formula & symmetry & case & expt. & theory & result \\
\hline
YSeCl & F$\bar{4}$3m & - & - & r2SCAN meta-GGA & volume 26 Å³/atom \\
SnTi$_{2}$ & P6$_{3}$/mmc & - & - & DFT-LDA & electronic DOS in a window of about ±0.2 eV centered on the Fermi energy 0.595 states/eV per atom \\
Co$_{2}$LaSiGe & I4mm & - & - & HSE06 hybrid DFT & lowest zone-center optical phonon frequency (negative if imaginary) 148.8 cm⁻¹ \\
Hf3TaC4 & Pmmm & - & - & PET-OMat-S (machine-learned potential) & polycrystalline shear modulus in the Voigt-Reuss-Hill approximation 182.3 GPa; modulus of elasticity (Hill average) 439.9 GPa; ν (Hill average) 0.206; speed of sound (longitudinal, polycrystalline) 6.144 km/s; isotropic aggregate V$_{S}$ 3.737 km/s; Debye temperature from elastic wave velocities 534.6 K \\
Zr2Nb2Zn & I4/mmm & - & - & DFT-LDA & calculated E$_{g}$ 0.0 eV \\
Cu$_{2}$NiSr & R3m & - & - & HSE06 hybrid DFT & calculated E$_{g}$ 0.0 eV \\
hexagonal CdSe & - & (10$\bar{1}$0)-plane biaxial strain: -0.5% & - & r2SCAN meta-GGA & strain energy 0.304 meV/atom; mean biaxial stress (tension positive) -0.340 GPa \\
LaRuAsO & P4/nmm & - & - & DFT (PBEsol) & volume 18 Å³/atom \\
MgSr$_{2}$As$_{2}$ & Cmc2$_{1}$ & - & - & DFT (PBEsol) & calculated E$_{g}$ 1.1 eV \\
MoTi$_{3}$C$_{2}$N$_{2}$ & Cmmm & - & - & r2SCAN meta-GGA & volume 10 Å³/atom \\
ordered Mg$_{0.4}$Cd$_{0.2}$Hg$_{0.2}$Zn$_{0.2}$S & Cm & - & - & DFT (PBEsol) & volume 23 Å³/atom \\
TaC & Cmcm & on the lattice of TaB & unstrained TaC (Fm-3m): plasma energy 7.9 eV (fit to optical phase data) & r2SCAN meta-GGA & electronic DOS in a window of about ±0.2 eV centered on the Fermi energy 0.479 states/eV per atom; mean carrier speed at the Fermi energy 6.536 10⁵ m/s; directionally averaged bare plasma frequency 7.393 eV; (ρλ)_avg over directions 6.738 10⁻¹⁶ Ω m² \\